Computed values

| Crystal | Space group | System | Method | Remark | Result | measured |
|---|---|---|---|---|---|---|
| Ga2Fe4Mn2C | P4/mmm, tetragonal | gallium-site lead (Pb_Ga), 12.5% Pb | r2SCAN | - | lattice constant a 4.024 Å; unit-cell edge length c 6.874 Å; mean dopant–neighbour distance over the 12 closest atoms 2.795 Å; change in average atomic volume 2.583 % | - |
| Cd3Zn4Te7 | P1 | Sb substituting for Te (site 3 of 7), 1 in 14 | r2SCAN | - | lattice constant a 4.388 Å; b-axis lattice constant 7.709 Å; unit-cell edge length c 13.53 Å; mean dopant–neighbour distance over the 4 closest atoms 2.721 Å; change in average atomic volume -0.313 % | - |
| In2GaAs3 | R3 | Si substituting for Ga (site 1 of 2), 1 in 4 | r2SCAN | - | lattice constant a 7.317 Å; unit-cell edge length c 20.64 Å; mean dopant–neighbour distance over the 4 closest atoms 2.423 Å; change in average atomic volume 0.375 % | - |
| Cu3N | Pm-3m, cubic | copper-site rhodium (Rh_Cu), 1 in 24 | r2SCAN | - | lattice constant a 3.795 Å; mean dopant–neighbour distance over the 2 closest atoms 1.987 Å; change in average atomic volume 0.455 % | - |
| Pb10S9Se | C2/m | - | HSE06 | - | lattice constant a 30.26 Å; b-axis lattice constant 4.234 Å; unit-cell edge length c 8.467 Å | - |
| Pt5Rh6Ta | Cmmm, orthorhombic | platinum-site gold (Au_Pt) (site 2 of 3), 1 in 15 | r2SCAN | - | lattice constant a 3.892 Å; b-axis lattice constant 11.66 Å; unit-cell edge length c 7.756 Å; mean dopant–neighbour distance over the 12 closest atoms 2.761 Å; change in average atomic volume 0.349 % | - |
| Ni4ScMg | F-43m, cubic | nickel-site cobalt (Co_Ni), 1 in 16 | r2SCAN | - | lattice constant a 6.797 Å; mean dopant–neighbour distance over the 6 closest atoms 2.382 Å; change in average atomic volume 0.506 % | - |
| Cu2Ir7Y2La | C2/m, monoclinic | yttrium-site calcium (Ca_Y), 1 in 6 | r2SCAN | - | lattice constant a 9.226 Å; b-axis lattice constant 5.327 Å; unit-cell edge length c 8.973 Å; mean dopant–neighbour distance over the 16 closest atoms 3.175 Å; change in average atomic volume -0.059 % | - |
| GaZnCoRh | F-43m, cubic | - | r2SCAN | - | lattice constant a 5.844 Å | - |
| chalcopyrite InAgTe2 | - | tellurium-site sulfur (S_Te), 1 in 16 | r2SCAN | - | lattice constant a 6.488 Å; unit-cell edge length c 12.70 Å; mean dopant–neighbour distance over the 4 closest atoms 2.556 Å; change in average atomic volume -1.983 % | - |
| Y3Sb2Se | P-3m1, trigonal | - | r2SCAN | - | lattice constant a 4.294 Å; unit-cell edge length c 10.48 Å; mass per unit volume 5.845 g/cc; average nearest-neighbour interatomic distance 3.018 Å; separation of the closest pair of atoms 2.982 Å | - |
| Pt4HfS2Se8 | P-3m1, trigonal | - | r²SCAN+D3(BJ) | - | lattice constant a 3.688 Å; unit-cell edge length c 27.39 Å | - |
| LiAuS2 | C2/m | - | HSE06 | doubtful: two programs disagree under PBEsol | lattice constant a 7.638 Å; separation of the closest pair of atoms 2.352 Å | - |
| AuPd2Sr4 | R-3m, rhombohedral | - | r2SCAN | - | lattice constant a 5.307 Å; unit-cell edge length c 26.06 Å; mass per unit volume 5.959 g/cc; average nearest-neighbour interatomic distance 3.250 Å; mean nearest-neighbour (NN) distance of strontium for a coordination number of 5 3.251 Å | - |
| Rh4Pt5 | I4/mmm | - | r2SCAN | - | lattice constant a 8.230 Å; unit-cell edge length c 3.877 Å; mass per unit volume 17.54 g/cc; average nearest-neighbour interatomic distance 2.723 Å; mean nearest-neighbour (NN) distance of rhodium for a coordination number of 12 2.738 Å | - |
| VCuRb2S4 | Fddd, orthorhombic | - | HSE06 | - | lattice constant a 5.461 Å; b-axis lattice constant 13.57 Å; unit-cell edge length c 23.79 Å; mass per unit volume 3.115 g/cc; average nearest-neighbour interatomic distance 2.483 Å; separation of the closest pair of atoms 2.149 Å | a = 5.448, b = 13.31, c = 23.431 Å (293 K, diffraction, on the paper's own axes) |
| CdNi4Sc | F-43m, cubic | nickel-site cobalt (Co_Ni), 1 in 16 | r2SCAN | - | lattice constant a 6.831 Å; mean dopant–neighbour distance over the 6 closest atoms 2.398 Å; change in average atomic volume 0.569 % | - |
| Sr2Pt4PdGa3 | P-4m2 | Zn substituting for Ga (8-fold site), 1 in 12 | r2SCAN | - | lattice constant a 4.204 Å; unit-cell edge length c 11.03 Å; mean dopant–neighbour distance over the 8 closest atoms 2.795 Å; change in average atomic volume -0.111 % | - |
| RuLa2Ca | C2/m, monoclinic | - | r2SCAN | - | lattice constant a 12.96 Å; b-axis lattice constant 3.981 Å; unit-cell edge length c 10.01 Å | - |
| Mn4Co3 | R-3 | - | r2SCAN | - | lattice constant a 10.76 Å; unit-cell edge length c 5.003 Å | - |
| Ga3Fe | P4_2/mnm, tetragonal | gallium-site nitrogen (N_Ga) (3-fold site), 1 in 24 | PBEsol | - | lattice constant a 6.168 Å; unit-cell edge length c 6.472 Å; mean dopant–neighbour distance over the 3 closest atoms 1.863 Å; change in average atomic volume -0.070 % | - |
| MnLiCs2H6 | P-3, trigonal | - | r2SCAN | - | lattice constant a 6.211 Å; unit-cell edge length c 4.894 Å | - |
| Al2Ge2O7 | P2_1/m, monoclinic | - | HSE06 | - | lattice constant a 4.861 Å; b-axis lattice constant 6.866 Å; unit-cell edge length c 7.611 Å | - |
| Ag7Au2 | P-31m, trigonal | silver-site platinum (Pt_Ag) (next to 10 Ag and 2 Au), 1 in 21 | r2SCAN | - | lattice constant a 5.019 Å; unit-cell edge length c 7.091 Å; mean dopant–neighbour distance over the 12 closest atoms 2.882 Å; change in average atomic volume -0.619 % | - |
| Pt2Mo | Cmcm, orthorhombic | molybdenum-site lead (Pb_Mo), 1 in 12 | r2SCAN | - | lattice constant a 8.359 Å; b-axis lattice constant 4.852 Å; unit-cell edge length c 4.552 Å; mean dopant–neighbour distance over the 12 closest atoms 2.857 Å; change in average atomic volume 1.483 % | - |
| AlCuCoTi | F-43m, cubic | copper-site nickel (Ni_Cu), 1 in 8 | r2SCAN | - | lattice constant a 5.870 Å; mean dopant–neighbour distance over the 8 closest atoms 2.535 Å; change in average atomic volume -0.440 % | - |
| PtTaSe3Te | Cm, monoclinic | tantalum-site niobium (Nb_Ta), 25% Nb | r²SCAN+D3(BJ) | - | lattice constant a 13.99 Å; b-axis lattice constant 3.639 Å; unit-cell edge length c 6.157 Å; mean dopant–neighbour distance over the 8 closest atoms 2.762 Å; change in average atomic volume -0.139 % | - |
| Al3N2As | I-4m2 | Se substituting for As, under -0.75% of biaxial strain in the (001) plane (on the ordered crystal's own axes), 20% Se | PBEsol | - | lattice constant a 3.395 Å; unit-cell edge length c 14.25 Å; mean dopant–neighbour distance over the 4 closest atoms 2.396 Å; change in average atomic volume 0.057 % | - |
| AlPtMnTi | F-43m, cubic | platinum-site silver (Ag_Pt), 1 in 8 | r2SCAN | - | lattice constant a 6.029 Å; mean dopant–neighbour distance over the 8 closest atoms 2.632 Å; change in average atomic volume 0.730 % | - |
| Ti3Nb2Ge3 | P63/mcm | Ta substituting for Ti, 1 in 12 | r2SCAN | - | lattice constant a 7.643 Å; unit-cell edge length c 5.302 Å; mean dopant–neighbour distance over the 5 closest atoms 2.719 Å; change in average atomic volume -0.007 % | - |
| AuLa2Sb4 | P-4m2, tetragonal | antimony-site tin (Sn_Sb) (site 2 of 3), 6.25% Sn | r2SCAN | doubtful: differences from other cells or methods may come from unequal k-meshes, smearings or other settings | lattice constant a 4.497 Å; unit-cell edge length c 10.12 Å; mean dopant–neighbour distance over the 8 closest atoms 3.327 Å; change in average atomic volume 0.016 % | - |
| In9Cu11 | P2/m, monoclinic | indium-site zinc (Zn_In) (site 1 of 5), 1 in 18 | r2SCAN | - | lattice constant a 7.337 Å; b-axis lattice constant 4.323 Å; unit-cell edge length c 10.35 Å; mean dopant–neighbour distance over the 12 closest atoms 2.830 Å; change in average atomic volume -1.280 % | - |